First-principles data

crystal & space group & system & method & remark & result & observed \\
\hline
ScTaO4 & Cmmm & - & r2SCAN & - & enthalpy of formation -3.46 eV per atom & - \\
cubic Ni$_{5}$Zr & #216 & - & PBEsol & - & enthalpy of formation -0.34 eV per atom & formation enthalpy -210 kJ/mol \\
rhombohedral Br$_{3}$Cs$_{2}$I$_{3}$Sn & #160 & - & r2SCAN & - & effective mass of electrons 0.32 m_e & - \\
MgCd3Te4 & Pm & - & HSE06 & - & calculated bandgap energy 1.94 eV & - \\
orthorhombic In$_{2}$N$_{5}$Sc$_{2}$Y & #38 & - & PBEsol & - & directionally averaged hole effective mass (harmonic mean) 0.327 m_e; relative energy E$_{rel}$ (reference: I4mm ordering) -0.830 meV per atom & - \\
orthorhombic tungsten dioxydibromide (WO$_{2}$Br$_{2}$) & #51 & -0.5% uniaxial strain parallel to [100] & rev-vdW-DF2 & - & directionally averaged hole effective mass (harmonic mean) 1.153 m_e; energy relative to the unstrained structure 0.428 meV per atom; uniaxial stress (tension positive) -0.999 GPa & - \\
tetragonal MoTaW$_{2}$ & #123 & - & SevenNet-0 (machine-learned potential) & - & K$_{0}$ 281 GPa & - \\
hexagonal PdPtSi & #189 & - & PET-OMat-S (machine-learned potential) & - & K$_{0}$ 189 GPa & - \\
GeSSe & - & ultrathin sheet & PET-OMAD-S (machine-learned potential) & - & enthalpy of formation -0.22 eV per atom & - \\
rhombohedral zinc metasilicate (ZnSiO$_{3}$) & #155 & +1.5% uniaxial strain parallel to [11$\bar{2}$0] & PBE & - & directionally averaged hole effective mass (harmonic mean) 1.258 m_e & - \\
L12 PdAu3 & Pm-3m & - & PBEsol & doubtful & DOS within ~0.2 eV of E$_{F}$ 0.329 states/eV per atom & - \\
trigonal CGa$_{2}$O & #156 & pressure: 2.5 GPa & PBE & - & a-axis lattice constant 3.320 Å; unit cell dimension c 5.273 Å; theoretical density 5.524 g/cm3; average nearest-neighbor distance ⟨d$_{NN}$⟩ 1.980 Å; smallest first-neighbour distance of gallium 1.947 Å; longest Ga bond length in the first coordination shell 2.134 Å & - \\
monoclinic GeHfO$_{8}$Si$_{2}$ & #6 & - & PBE0@PBE & - & calculated minimum vertical band gap 4.595 eV & - \\
tetragonal O$_{6}$RuSr$_{2}$Zr & #87 & (001) biaxial strain, ε$_{∥}$ = -4.5%, ε$_{⊥}$ = 0 & r2SCAN & - & average nearest-neighbor distance ⟨d$_{NN}$⟩ 2.061 Å; smallest first-neighbour distance of zirconium 2.007 Å; longest Zr bond length in the first coordination shell 2.072 Å & - \\
Pb5SnS4Se2 & P1 & - & AM05 & doubtful: it includes the strain energy of another functional's geometry & enthalpy of formation -0.49 eV per atom & - \\
orthorhombic CCdGeS & #25 & - & PBE & - & cell volume per atom 18.5 Å^3/atom & - \\
monoclinic Br$_{5}$ClRb$_{6}$ & #12 & (100) plane strained biaxially by +1% & PBEsol & - & energy relative to the unstrained structure 0.621 meV per atom; average in-plane stress (σ$_{xx}$ + σ$_{yy}$)/2 (tensile > 0) 0.333 GPa & - \\
orthorhombic Ag$_{11}$CuSn$_{4}$ & #42 & (010) plane strained biaxially by -3% & r2SCAN & - & DOS within ~0.4 eV of E$_{F}$ 0.247 states/eV per atom; average in-plane stress (σ$_{xx}$ + σ$_{yy}$)/2 (tensile > 0) -3.547 GPa & - \\
rhombohedral Ge$_{6}$Si$_{3}$Sn$_{5}$ & #160 & (0001) plane strained biaxially by -1.5% & PBEsol & - & calculated bandgap energy 0.00 eV & - \\
rhombohedral ordered Cd$_{0.75}$Zn$_{0.25}$Se & #166 & - & WC & - & DOS within ~0.2 eV of E$_{F}$ 0.298 states/eV per atom & - \\
MnFePt2 & Pmmm & -1.6% uniaxial strain along [010] & MACE-MPA-0 (machine-learned potential) & - & energy relative to the unstrained structure 0.752 meV per atom; uniaxial stress (tension positive) -1.252 GPa & - \\
Zr2Ni & I4/mcm & at 6 GPa & EAM (force field) & - & lowest q = 0 optical phonon frequency ν$_{opt}$ (minus sign if imaginary) 104.2 cm-1 & - \\
tetragonal C$_{2}$TaW & #123 & - & MACE-MPA-0 (machine-learned potential) & - & Hill-averaged shear modulus G$_{H}$ 160.0 GPa; polycrystalline Young's modulus (Hill) 423.0 GPa; elastic tensor component C$_{11}$ 612.2 GPa; elastic tensor component C$_{12}$ 352.1 GPa; elastic tensor component C$_{13}$ 234.2 GPa; elastic tensor component C$_{33}$ 700.4 GPa & - \\
β-silicon nitride & #176 & (11$\bar{2}$0) plane strained biaxially by +1% & PBEsol & - & effective mass of electrons 0.50 m_e & Si3N4 (amorphous): electron mass 0.5 m_e (film, approximate value) \\